Calculations on Mg₂AsCl in R3m (uniaxial strain ε = +2.25% along [0001]) with TASK yield a calculated E_gap of 1.97 eV. Calculations on GeSi₃ in P2/m (+2.4% (001) biaxial strain) with PBE yield a wavenumber of the lowest-lying optical phonon at the Brillouin zone centre (negative if imaginary) of 79.45 1/cm. With PBE, we obtain for Zn₂Cd₂HgS₅ in R3m (+1% (0001) biaxial strain) an a of 4.094 Å, a c-axis lattice parameter of 49.84 Å, a density of 4.934 g/cm³, an average nearest-neighbour interatomic distance of 2.452 Å, a minimum first-shell distance around Cd of 2.542 Å and a maximum first-shell bond length around cadmium of 2.561 Å. Measurements on PbFBr (P4/nmm) find a = 4.188, c = 7.605 Å (tetragonal). With PBEsol, we obtain for matlockite-type PbFBr a density of 7.826 g/cm³, an average nearest-neighbour interatomic distance of 2.749 Å, an a of 4.146 Å, a c-axis lattice parameter of 7.558 Å and a ⟨dNN⟩ (Br site, 13-fold coordination) of 3.410 Å. Calculations on MoWN₂ in Amm2 with r2SCAN yield a density of 12.51 g/cm³, an average nearest-neighbour interatomic distance of 2.159 Å, an a of 5.771 Å, a cell length b of 5.721 Å and a c-axis lattice parameter of 9.903 Å. Calculations on TaNbN2 in Pmm2 (+3% biaxial strain in the (001) plane, other dimensions held) with PBE yield a strain energy of 46.92 meV atom⁻¹ and a ⟨σ∥⟩ (tension positive) of 21.34 GPa. Calculations on a nanosheet of WS₂ (tungsten(IV) sulfide) (+3.2% in-plane uniaxial strain perpendicular to the shortest lattice vector, other dimensions fixed) with PBEsol yield a strain energy of 13.15 meV atom⁻¹ and a uniaxial stress (tension positive) of 4.456 N/m. With SCAN, we obtain for PtSr₂TeO₆ in I4/m (remark: doubtful: it includes the strain energy of another functional's geometry) a formation energy from the elements of -1.90 eV/atom. With r2SCAN, we obtain for K₅PS₄Cl₂ in Amm2 (remark: doubtful) a conduction-band effective mass of 1.41 m_0. Calculations on a nanosheet of TaBiSe₄ (uniaxial strain εyy = +1%, y in-plane and ⊥ shortest lattice vector) with LDA (VWN) yield a density of electronic states g(E) within roughly 0.2 eV on either side of the Fermi level of 0.295 states/eV per atom. Calculations on VTaO₅ in Pm with PBEsol yield a hole eff. mass (directional harmonic avg.) of 1.948 m_0. With r2SCAN, we obtain for B2 GaRu a density of electronic states g(E) within roughly 0.2 eV on either side of the Fermi level of 0.855 states/eV per atom and an average vF of 4.970 10⁵ m/s. With MACE-MPA-0 (machine-learned potential), we obtain for Hf₂ZnSrO₆ in P4/mmm a wavenumber of the lowest-lying optical phonon at the Brillouin zone centre (negative if imaginary) of -157.1 1/cm. Experimentally, BiNiY (F-43m) has a = 6.41 Å (half-Heusler (MgAgAs type), single crystal, X-ray diffraction). Calculations on half-Heusler BiNiY with PBEsol yield a density of 9.075 g/cm³, an average nearest-neighbour interatomic distance of 2.767 Å, an a of 6.391 Å and a ⟨dNN⟩ (Y site, 4-fold coordination) of 2.767 Å. With MACE-MPA-0 (machine-learned potential), we obtain for ZnSn₂MgO₄ in P4/nmm (remark: doubtful: it includes the strain energy of another functional's geometry) a formation energy from the elements of -1.63 eV/atom. Calculations on HfTiNi2Sn2 in Pmn21 (+3% biaxial strain in the (100) plane) with PET-MAD-S 1.6 (machine-learned potential) yield a wavenumber of the lowest-lying optical phonon at the Brillouin zone centre (negative if imaginary) of 71.99 1/cm.